Computed values

1. SiO2 (C2/c, monoclinic), under uniaxial strain of -0.75% in the [100] direction: r2SCAN volume 14.5 Å³ per atom; vs experimental value: unstrained SiO2 (P3121): volume = 12.56 Å³/atom (diffraction)
2. Ge2Sb2SeTe4 (Cm, monoclinic): MACE-MPA-0 (machine-learned potential) (remark: without LO-TO splitting) highest zone-center phonon 156 cm⁻¹
3. Ag2Cu7Sn2Sb (P3m1, trigonal): SevenNet-l3i5 (machine-learned potential) (remark: without LO-TO splitting) highest zone-center phonon 167 cm⁻¹
4. VNb2TaO8 (Cmm2, orthorhombic): HSE06 largest spin moment on one atom 2.458 μB
5. B2NP (R3m, rhombohedral), -1% (0001) biaxial strain: PBE lowest optical phonon at the zone centre (negative if imaginary) 302.0 cm⁻¹
6. In4S3Se3 (R32, rhombohedral): PET-MAD-S 1.6 (machine-learned potential) formation energy -0.69 eV per atom
7. MgCd3S2Se2 (Amm2, orthorhombic): HSE06 theoretical smallest direct gap 2.241 eV
8. ZnSnO3 (R3c), +2% biaxial strain in the (0001) plane: LDA electron effective mass 0.15 electron masses
9. AgCrS2 (R-3m, rhombohedral): PBE (remark: doubtful) hole mass (harmonic mean over directions) 2.303 m_e
10. wurtzite AlSb (P6_3mc, hexagonal), +1.6% (0001) biaxial strain: CHGNet 0.3.0 (machine-learned potential) volume 30.5 Å³ per atom; vs experimental value: unstrained AlSb (F-43m): volume = 28.86 Å³/atom (diffraction)
11. Bi2Te3, isolated sheet: revPBE electron affinity 4.36 eV
12. tetragonal PbTiO3 (P4mm): PBE+U theoretical band gap 2.11 eV
13. Sn2PtSe6 (P-3m1, trigonal), under 4.5 GPa: PBE+D3(BJ) volume 21.5 Å³ per atom
14. SbNbS4 (Cmmm, orthorhombic): r2SCAN density of states within about 0.2 eV of the Fermi level 0.261 states/eV per atom
15. IrCoGeSi (P21), -2% uniaxial strain along [001]: PET-OMat-S (machine-learned potential) volume 13.3 Å³ per atom
16. ZrSnS4, isolated sheet: r2SCAN theoretical band gap 0.61 eV
17. Al4PSb3 (Pmm2, orthorhombic), +1% (001) biaxial strain: MACE-MPA-0+D3(BJ) (machine-learned potential) lowest optical phonon at the zone centre (negative if imaginary) 62.34 cm⁻¹
18. Ta3Ga (Pm-3n, cubic): PBE theoretical band gap 0.00 eV
19. TlSbO2 (P4mm, tetragonal), -1.5% (001) biaxial strain: PBE+D3(BJ) strain normal to the (001) plane 1.780 %
20. Si5Ge3Sn2 (R3m, rhombohedral): PBEsol volume 23.2 Å³ per atom
21. Mg2Ni3Ga (R-3m, rhombohedral), under uniaxial strain of +1.5% in the [1-100] direction: PBEsol volume 13.6 Å³ per atom
22. InGa3AlN5 (Cm): GFN1-xTB (tight binding) volume 13.5 Å³ per atom
23. AgNiAsO4 (Cmcm, orthorhombic): PBE+U magnetic moment 0.00 μB per atom
24. YNi4Al8 (I4/mmm, tetragonal): PBE density of states within about 0.4 eV of the Fermi level 0.365 states/eV per atom
25. MnCo3 (C2/m): PET-OMat-S (machine-learned potential) shear modulus (Hill average) 105.5 GPa, Young's modulus (Hill average) 249.9 GPa, Poisson's ratio (Hill average) 0.184, longitudinal speed of sound in a polycrystal 5.562 km/s, transverse speed of sound in a polycrystal 3.460 km/s, elastic Debye temperature 511.8 K
26. cubic SrTiO3 (Pm-3m, cubic), -4.5% [111] uniaxial strain, lateral dimensions fixed: r2SCAN energy relative to the unstrained cell 29.73 meV/atom, uniaxial stress, positive in tension -17.89 GPa
27. gamma-TiCu: PBEsol formation energy -0.14 eV per atom; vs experimental value: formation enthalpy = -22.2 kJ/mol, or -0.115 eV/atom (powder, calorimetry)
28. TaTi2Al6 (C222), at 20 GPa: AM05 (remark: doubtful: the average over energy may be far from the value at the Fermi level itself, and can even change the other way) density of states within about 0.2 eV of the Fermi level 1.024 states/eV per atom
29. LaTeCl (P4/nmm, tetragonal): PET-OMat-S (machine-learned potential) (remark: without LO-TO splitting) highest zone-center phonon 226 cm⁻¹
30. InScO3 (R-3c, rhombohedral): PBE electron effective mass 0.34 electron masses
31. SrCaMn2O6 (P4/mmm, tetragonal): PBE+rVV10L (remark: not the ground state) largest spin moment on one atom 2.567 μB
32. zinc-blende AlP (F-43m), +1% biaxial strain in the (110) plane: GW (G₀W₀@PBE) theoretical smallest direct gap 3.897 eV; vs experimental value: unstrained AlP (F-43m): smallest direct gap = 3.56 eV (300 K)